{"compound": "cubic ordered Si0.5Sn0.375Ge0.125", "space_group": "P-43m", "method": "PET-OMAD-S (machine-learned potential)", "vL (polycrystal) [km/s]": 4.852, "polycrystalline shear wave velocity [km/s]": 2.689, "θD from elastic constants [K]": 303.4}
{"compound": "Bi2MnFeO6", "space_group": "R3", "method": "DFT-PBEsol", "formation enthalpy [eV atom⁻¹]": -1.40}
{"compound": "orthorhombic TaWO4", "space_group": "Cmmm", "system": "chlorine incorporated on the oxygen sublattice (next to 1 Ta and 2 W), dopant: Cl, 12.5%", "method": "DFT-PBEsol", "mean dopant-site bond length (CN = 3) [Å]": 2.424}
{"compound": "Zr2CSn MAX phase", "system": "boron incorporated on the carbon sublattice, 1/8 substitution", "method": "DFT-PBEsol", "remark": "doubtful: it includes the strain energy of another functional's geometry", "substitution energy E_sub [eV]": 0.75}
{"compound": "cubic ordered V3Ge0.5Si0.5", "space_group": "Pm-3", "system": "neutral silicon on the germanium site, 32-atom supercell, referenced to the pure elements", "method": "MACE-MPA-0 (machine-learned potential)", "E_f [eV]": -0.55}
{"compound": "monoclinic TiGeSi (001)", "space_group": "C2/c", "system": "t_film = 10.8 Å", "method": "MACE-MPA-0 (machine-learned potential)", "surface energy γ [J m-2]": 1.48}
{"compound": "orthorhombic ordered Cs0.5Rb0.5O", "space_group": "Imm2", "method": "DFT-PBEsol", "polycrystalline shear wave velocity [km/s]": 1.096, "θD from elastic constants [K]": 129.0}
{"compound": "cubic ZnTe (110)", "space_group": "F-43m", "system": "t_film = 17.5 Å", "method": "DFT-PBEsol", "theoretical minimum vertical band gap [eV]": 1.360, "experiment": "bulk ZnTe (F-43m): band gap = 2.26 eV (298 K)"}
{"compound": "tetragonal SnO", "method": "PBE+D3(BJ)", "electronic DOS in a window of about ±0.2 eV centered on the Fermi energy [states/eV per atom]": 0.042}
{"compound": "rhombohedral Li16Nb2N8O", "space_group": "R-3", "system": "neutral interstitial nitrogen, 27-atom supercell, referenced to the pure elements", "method": "SevenNet-0 (machine-learned potential)", "E_f [eV]": 1.37}
{"compound": "trigonal ordered GaP0.5Sb0.5", "space_group": "P3m1", "system": "silicon incorporated on the antimony sublattice, 1/9 substitution", "method": "DFT (LDA)", "electronic DOS in a window of about ±0.4 eV centered on the Fermi energy [states/eV per atom]": 0.099}
{"compound": "TiNbCN", "space_group": "P3m1", "system": "(11-20) surface, 4.4 Å film", "method": "DFT-PBEsol", "surface energy γ [J m-2]": 2.72}
{"compound": "monoclinic In3Ga3P2Sb4", "space_group": "P2", "system": "lead incorporated on the indium sublattice (next to 4 Sb), 1/6 substitution", "method": "DFT-PBE", "length of lattice vector a [Å]": 6.268, "lattice parameter b [Å]": 6.302, "lattice constant c [Å]": 9.736, "mean dopant-site bond length (CN = 4) [Å]": 2.918, "lattice volume change on a per-atom basis [%]": 1.525}
{"compound": "monoclinic IrCoGeSi (001)", "space_group": "P21", "system": "t_film = 9.6 Å", "method": "DFT-PBE", "surface energy γ [J m-2]": 1.40}
{"compound": "delta-GaSe", "space_group": "P63mc", "system": "sheet, 4 layers", "method": "PBE+D3(BJ)", "ionization energy [eV]": 5.24, "experiment": "GaSe (P-6m2): ionisation energy = 5.4 eV (ultraviolet photoemission in ultrahigh vacuum)"}
{"compound": "In2Si2O7", "space_group": "C2/m", "system": "(110) surface, 10.5 Å film", "method": "HSE06@PBE", "theoretical band gap [eV]": 3.86}